Simulation summary

GaS (space group R-3m) (under biaxial strain of +2.4% in the (0001) plane) was studied in PBE+D3(BJ), where its lattice constant a equals 3.703 Å, its lattice constant c equals 22.75 Å, its density equals 3.753 g/cm³, its mean distance to the nearest neighbour equals 2.382 Å, its shortest distance from Ga to its first shell of neighbours equals 2.382 Å and its longest distance from Ga to its first shell of neighbours equals 2.450 Å. When unstrained GaS (3-layer polytype, R-3m) is measured, a = 3.605, c = 23.45 Å (powder X-ray diffraction). When unstrained GaS (hexagonal, P63/mmc) is measured, the density is 3.8 g/cm³ (298 K).
CaCu2Ge2 (space group I4/mmm) was studied in PBE, where its density of states within about 0.2 eV of the Fermi level equals 0.318 states/eV per atom.
Within PBEsol, CoNi3GeSi3 (space group Pm) (under biaxial strain of +2% in the (001) plane) is found to have a lattice constant a of 5.301 Å, a lattice constant b of 3.324 Å, a lattice constant c of 5.577 Å, a density of 6.622 g/cm³, a mean distance to the nearest neighbour of 2.287 Å and a shortest distance from Ge to its first shell of neighbours of 2.331 Å.
Cu2AuCl3 (space group P-3m1) was studied in PET-OMAD-S (machine-learned potential), where its volume equals 16.9 Å³/atom.
GeSi2O6 (space group C2) (under biaxial strain of +1.2% in the (001) plane) was studied in HSE06, where its calculated band gap equals 6.69 eV.
Within revPBE, HfZrTiN3 (space group P3m1) (under biaxial strain of -1.5% in the (0001) plane) (remark: doubtful: the k-mesh, or the interpolation on it, may be too coarse) is found to have a density of states within about 0.2 eV of the Fermi level of 0.336 states/eV per atom.
Within GFN1-xTB (tight binding), NbW3S2Se6 (space group Cm) (under biaxial strain of +1.6% in the (001) plane) (remark: doubtful: the average over energy may be far from the value at the Fermi level itself, and can even change the other way) is found to have a density of states within about 0.4 eV of the Fermi level of 0.315 states/eV per atom.
Within PBEsol, t-HfO2 (biaxially strained by +2% in the (110) plane, cell otherwise fixed) (remark: without LO-TO splitting) is found to have a highest zone-center phonon of 653 cm-1. Experimentally, unstrained HfO2 (P21/c) has a highest zone-centre phonon of 773 cm⁻¹ (Raman scattering).